Computed values

Calculations on cyclohexasulfur (S) ((0001) biaxial strain, ε = +0.75%) with r²SCAN+D3(BJ) yield a volume of 23 A^3/atom. In experiments on unstrained S (R-3), the volume is 24.10 Å³/atom (diffraction).
Calculations on Ni2In-type Cu2In with MACE-MPA-0 (machine-learned potential) yield a volume of 16 A^3/atom.
Calculations on trigonal K2BaMnV2O8 in P-3m1, #164 with PET-OMat-S (machine-learned potential) yield a volume of 16 A^3/atom. Measurements on it find a volume of 15.02 Å³/atom (293 K, diffraction).
With HSE06 hybrid DFT, we obtain for monoclinic PtRuNiSi3 in Pm, #6 a volume of 13 A^3/atom.